Measurements on Sb2Se2Te (R3m) find a = 4.112, c = 29.495 Å (diffraction). When Sb$_{2}$Se$_{2}$Te (No. 160) is calculated with r2SCAN+rVV10, the cell length a is 4.118 Å, the unit cell dimension c is 29.57 Å, the density is 6.070 g/cm³ and the nearest-neighbor distance averaged over all atoms is 2.907 Å. We ran r2SCAN on Pt2CuZn (I4/mmm) and found that its cell length a is 3.974 Å, its unit cell dimension c is 6.987 Å, its density is 15.63 g/cm³ and its nearest-neighbor distance averaged over all atoms is 2.646 Å. When MnGaSi (I4/mmm) (-2% biaxial strain in the (001) plane) is calculated with r2SCAN, the cell length a is 2.882 Å, the unit cell dimension c is 18.58 Å, the density is 6.575 g/cm³, the nearest-neighbor distance averaged over all atoms is 2.375 Å, the shortest Si nearest-neighbour distance is 2.300 Å and the longest Si–neighbour distance in the first coordination sphere is 2.882 Å. We ran r2SCAN on La3Ga2 (I4/mmm) (+3% biaxial strain in the (001) plane) and found that its cell length a is 3.974 Å, its unit cell dimension c is 18.04 Å, its density is 6.480 g/cm³, its nearest-neighbor distance averaged over all atoms is 3.227 Å, its shortest La nearest-neighbour distance is 3.194 Å and its strain perpendicular to the (001) plane is -5.338 %. Measurements on LaInO3 (Pnma) find a = 5.933, b = 8.22, c = 5.712 Å (powder XRD, on the paper's own axes). When orthorhombic LaInO3 (Pnma) (-1.5% uniaxial strain along [100]) is calculated with r2SCAN, the cell length a is 5.861 Å, the lattice parameter b is 8.294 Å, the unit cell dimension c is 5.766 Å, the density is 7.150 g/cm³, the nearest-neighbor distance averaged over all atoms is 2.207 Å and the shortest O nearest-neighbour distance is 2.155 Å. When NaGeSb (P63mc) (+1% biaxial strain in the (0001) plane) is calculated with r2SCAN, the cell length a is 4.088 Å, the unit cell dimension c is 11.69 Å, the density is 4.266 g/cm³, the nearest-neighbor distance averaged over all atoms is 2.868 Å, the shortest Ge nearest-neighbour distance is 2.718 Å and the longest Ge–neighbour distance in the first coordination sphere is 2.718 Å. We ran r2SCAN on Ca$_{2}$Cu$_{2}$PAs (No. 187) and found that its cell length a is 4.087 Å, its unit cell dimension c is 7.918 Å, its density is 4.540 g/cm³, its nearest-neighbor distance averaged over all atoms is 2.593 Å, its shortest P nearest-neighbour distance is 2.359 Å and its longest P–neighbour distance in the first coordination sphere is 2.359 Å. When Ti$_{2}$RuRh (No. 225) is calculated with r2SCAN, the cell length a is 6.157 Å, the density is 8.530 g/cm³ and the nearest-neighbor distance averaged over all atoms is 2.666 Å. We ran r2SCAN on CsBiN (No. 12) ((010) plane strained biaxially by +1%) and found that its cell length a is 9.562 Å, its lattice parameter b is 5.447 Å, its unit cell dimension c is 9.245 Å, its density is 5.131 g/cm³, its nearest-neighbor distance averaged over all atoms is 2.544 Å and its shortest Cs nearest-neighbour distance is 3.334 Å. When Ti$_{3}$VSi$_{4}$ (No. 47) is calculated with r2SCAN, the cell length a is 3.525 Å, the lattice parameter b is 4.209 Å, the unit cell dimension c is 7.541 Å, the density is 4.554 g/cm³ and the nearest-neighbor distance averaged over all atoms is 2.568 Å. Experimentally, Ba3SnO (Pm-3m) has a = 5.448 Å (antiperovskite). When antiperovskite Ba3SnO (Pm-3m) is calculated with r2SCAN, the cell length a is 5.465 Å, the density is 5.562 g/cm³ and the nearest-neighbor distance averaged over all atoms is 2.959 Å. We ran r2SCAN on Ba2Cu3AgO4 (C2/m) (+2% uniaxial strain along [010]) and found that its cell length a is 11.50 Å, its lattice parameter b is 5.788 Å, its unit cell dimension c is 5.853 Å, its density is 6.157 g/cm³, its nearest-neighbor distance averaged over all atoms is 1.992 Å and its shortest Ag nearest-neighbour distance is 2.087 Å. We ran r2SCAN on MgCd$_{2}$S$_{2}$Se (No. 119) ((001) plane strained biaxially by +0.8%) and found that its cell length a is 4.211 Å, its unit cell dimension c is 17.33 Å, its density is 4.239 g/cm³, its nearest-neighbor distance averaged over all atoms is 2.526 Å, its shortest Mg nearest-neighbour distance is 2.465 Å and its longest Mg–neighbour distance in the first coordination sphere is 2.465 Å. As measured, unstrained Ti2Ag (MoSi2 type (C11b), I4/mmm) has a = 2.96, c = 11.85 Å (converted to the accepted unit cell). We ran r2SCAN on Ti$_{2}$Ag (No. 139) (-1% [001] uniaxial strain) and found that its cell length a is 2.955 Å, its unit cell dimension c is 11.72 Å, its density is 6.607 g/cm³, its nearest-neighbor distance averaged over all atoms is 2.825 Å, its shortest Ti nearest-neighbour distance is 2.789 Å and its longest Ti–neighbour distance in the first coordination sphere is 2.955 Å. When NaTlS$_{2}$ (No. 166) is calculated with r2SCAN, the cell length a is 3.921 Å, the unit cell dimension c is 19.98 Å, the density is 5.459 g/cm³ and the nearest-neighbor distance averaged over all atoms is 2.770 Å. When LaNi$_{3}$Cu$_{2}$ (No. 191) ((0001) plane strained biaxially by -2.4%) is calculated with r2SCAN, the cell length a is 4.928 Å, the unit cell dimension c is 3.992 Å, the density is 8.744 g/cm³, the nearest-neighbor distance averaged over all atoms is 2.517 Å, the shortest Cu nearest-neighbour distance is 2.451 Å and the longest Cu–neighbour distance in the first coordination sphere is 2.451 Å.